DFT results

[PBE] Co₁₁Sm₃B₄ [P6/mmm, hexagonal]: average volume per atom = 12.1 Å^3/atom
[PET-OMAD-S (machine-learned potential)] Ga₂InPAs₂ [Imm2, orthorhombic]: average volume per atom = 23.5 Å^3/atom
[PBE] rhombohedral BaTiO3 [R3m]: average volume per atom = 13.7 Å^3/atom [lab value: volume 12.84 Å³/atom (diffraction)]
[r²SCAN] ordered HgS₀.₅Se₀.₅ [P4̄m2, tetragonal], -0.5% [001] uniaxial strain: average volume per atom = 27.9 Å^3/atom
[r²SCAN] Ta₂SrLi₂O₇ [I4/mmm, tetragonal], under biaxial strain of +2.4% in the (001) plane: average volume per atom = 12.0 Å^3/atom [lab value: unstrained Ta2SrLi2O7 (I4/mmm): volume 11.83 Å³/atom (diffraction)]
[PET-OMat-S (machine-learned potential)] AlSbO₄ [P3₁21, trigonal], P = 1.5 GPa: average volume per atom = 15.4 Å^3/atom
[GFN1-xTB (tight binding)] CdAg₇ [Cmmm, orthorhombic], under biaxial strain of +1% in the (010) plane: average volume per atom = 18.9 Å^3/atom
[PBE] Ni₃PdGe₂Si₂ [Pm, monoclinic]: average volume per atom = 13.7 Å^3/atom
[PBEsol] CoRu [R3̄m, rhombohedral]: average volume per atom = 11.9 Å^3/atom
[r²SCAN] ScLuSi₂O₇ [C2, monoclinic], P = 4 GPa: average volume per atom = 11.7 Å^3/atom
[PBEsol] NiPdGe [P4/nmm, tetragonal], under biaxial strain of -1.5% in the (001) plane: average volume per atom = 13.1 Å^3/atom
[PBE] ordered Cd₀.₂Zn₀.₈Se [I4̄m2, tetragonal], -1% [001] uniaxial strain: average volume per atom = 24.7 Å^3/atom
[PBEsol+D3(BJ)] GaCu [P4/mmm, tetragonal]: average volume per atom = 12.9 Å^3/atom
[LDA] SnGeSeTe [Pm], at 1.5 GPa: average volume per atom = 25.4 Å^3/atom
[r²SCAN] Zn₂SrGe₂ [I4/mmm, tetragonal], under biaxial strain of +1% in the (001) plane: average volume per atom = 20.5 Å^3/atom
[CHGNet 0.3.0 (machine-learned potential)] Zr3CN2 [Immm], -1% uniaxial strain along [001]: average volume per atom = 12.5 Å^3/atom